| crystal | space group | system | theory | result | experiment |
|---|---|---|---|---|---|
| pyrite-type palladium diselenide | - | Au_Pd, sublattice concentration 1/8 | GGA-PBE | lattice constant a 6.302 Å; mean distance from the doped site to its 6 nearest neighbours 2.741 Å; change in volume per atom 1.654 % | - |
| corundum-type indium oxide | No. 167 | Cd_In, 25% Cd-doped | r²SCAN | lattice constant a 5.562 Å; lattice constant c 14.67 Å; mean distance from the doped site to its 6 nearest neighbours 2.284 Å; change in volume per atom 2.088 % | - |
| MoW₃O₁₂ | No. 75 | Ta_W (site 1 of 3), sublattice concentration 1/6 | GGA-PBE | lattice constant a 5.356 Å; lattice constant c 8.101 Å; mean distance from the doped site to its 5 nearest neighbours 1.938 Å; change in volume per atom 2.222 % | - |
| wurtzite GaN | P63mc | - | GGA-PBEsol | lattice constant a 3.181 Å; lattice constant c 5.184 Å; density 6.120 g/cm³; mean distance to the nearest neighbour 1.945 Å; shortest distance between two atoms 1.945 Å | a = 3.189, c = 5.186 Å (hexagonal), density = 6.15 g/cm³ (298 K) |
| GaSe (gallium selenide) | - | Fe_Ga in a sheet, sublattice concentration 1/18 | GGA-PBEsol | lattice constant a 3.767 Å; height between the outermost atoms 4.869 Å; mean distance from the doped site to its 4 nearest neighbours 2.349 Å; change in area per atom 0.631 % | - |
| Al₂NiPt | No. 139 | Pd_Pt, sublattice concentration 1/8 | r²SCAN | lattice constant a 4.118 Å; lattice constant c 12.46 Å; mean distance from the doped site to its 14 nearest neighbours 2.761 Å; change in volume per atom -0.176 % | - |
| CuCrS₂ (copper chromium disulfide) | No. 160 | - | GGA-PBEsol | lattice constant a 3.461 Å; lattice constant c 18.12 Å | a = 3.47, c = 18.632 Å (trigonal layered R3m, ceramic, 300 K, powder XRD) |
| ScYN₂ | No. 156 | - | GGA-PBEsol | lattice constant a 3.300 Å; lattice constant c 16.16 Å | - |
| SiGeN₂O | No. 4 | Sb_Ge, sublattice concentration 1/6 | GGA-PBE | lattice constant a 5.471 Å; lattice constant b 5.051 Å; lattice constant c 5.525 Å; mean distance from the doped site to its 4 nearest neighbours 2.073 Å; change in volume per atom 2.684 % | - |
| Ge3Si3C2 | R3m | - | GGA-PBE | lattice constant a 3.551 Å; lattice constant c 36.00 Å | - |
| TiHfC₂ | No. 156 | - | DFT-LDA | lattice constant a 3.685 Å; lattice constant c 4.418 Å; density 8.003 g/cm³; mean distance to the nearest neighbour 2.128 Å; mean distance from Ti to its 4 nearest neighbours 2.133 Å | - |
| HfSnS4 | P3m1 | In substituting for Hf, 1 in 4 | r2SCAN+D3(BJ) | lattice constant a 3.661 Å; lattice constant c 11.65 Å; mean distance from the doped site to its 6 nearest neighbours 2.611 Å; change in volume per atom -0.829 % | - |
| TiS₃ (titanium trisulfide) | No. 11 | Cl_S (site 3 of 3), doped with 16.7% chlorine and biaxially strained by +0.75% in the (001) plane | PBE+D3(BJ) | lattice constant a 4.934 Å; lattice constant b 3.400 Å; lattice constant c 8.623 Å; mean distance from the doped site to its nearest neighbour 2.432 Å; change in volume per atom -0.105 % | - |
| A15 niobium-tin | - | Zn_Sn, 12.5% Zn-doped | r²SCAN | lattice constant a 5.284 Å; mean distance from the doped site to its 12 nearest neighbours 2.896 Å; change in volume per atom -1.054 % | - |
| Pb₂ZrTiO₆ (PZT 50/50) | No. 99 | Bi_Pb (site 2 of 2), sublattice concentration 1/8 | GGA-PBE | lattice constant a 4.018 Å; lattice constant c 8.833 Å; mean distance from the doped site to its 4 nearest neighbours 2.297 Å; change in volume per atom -0.311 % | - |
| Ga₂PAs | No. 160 | S_As (site 2 of 2), sublattice concentration 1/8 | DFT-LDA | lattice constant a 3.897 Å; mean distance from the doped site to its 4 nearest neighbours 2.429 Å; change in volume per atom 0.426 % | - |
| FeB-type TiSi | Pnma | - | GGA-PBEsol | lattice constant a 6.454 Å; lattice constant b 3.621 Å; lattice constant c 4.962 Å; density 4.351 g/cm³; mean distance to the nearest neighbour 2.467 Å; shortest distance between two atoms 2.390 Å | a = 6.55, b = 3.64, c = 4.99 Å (published cell of synthetic TiSi, on the paper's own axes), density = 4.24 g/cm³ (orthorhombic) |
| Co | Im-3m | - | GGA-PBE | lattice constant a 2.806 Å; density 8.858 g/cm³; mean distance to the nearest neighbour 2.430 Å; mean distance from Co to its 8 nearest neighbours 2.430 Å | a = 2.82 Å (bcc); Co (α, hexagonal, P63/mmc): density = 8.9 g/cm³ |
| SnMgBr₆ | - | 2D sheet | GGA-PBE | lattice constant a 6.809 Å; mean distance to the nearest neighbour 2.664 Å; height between the outermost atoms 3.081 Å; mean distance from Br to its 2 nearest neighbours 2.679 Å | - |
| WTiS₄ | No. 8 | - | r2SCAN+D3(BJ) | lattice constant a 5.616 Å; lattice constant b 3.241 Å; lattice constant c 12.24 Å; density 5.428 g/cm³; mean distance to the nearest neighbour 2.413 Å; mean distance from W to its 6 nearest neighbours 2.420 Å | - |
| Ge₃Si₃N₈ | No. 146 | Ga_Si, sublattice concentration 1/6 | GGA-PBE | lattice constant a 9.495 Å; lattice constant c 5.836 Å; mean distance from the doped site to its 4 nearest neighbours 1.943 Å; change in volume per atom 2.212 % | - |
| HfSeTe | - | 2D sheet | GGA-PBE | lattice constant a 3.857 Å; mean distance to the nearest neighbour 2.754 Å; height between the outermost atoms 3.356 Å; mean distance from Se to its 3 nearest neighbours 2.678 Å | - |
| rutile chromium dioxide | - | - | GGA-PBEsol | lattice constant a 4.394 Å; lattice constant c 2.890 Å | a = 4.421 Å (rutile) |
| CuAg₂Sb | No. 31 | - | GGA-PBEsol | lattice constant a 4.579 Å; lattice constant b 5.156 Å; lattice constant c 5.858 Å; density 9.630 g/cm³; mean distance to the nearest neighbour 2.801 Å; shortest distance between two atoms 2.779 Å | - |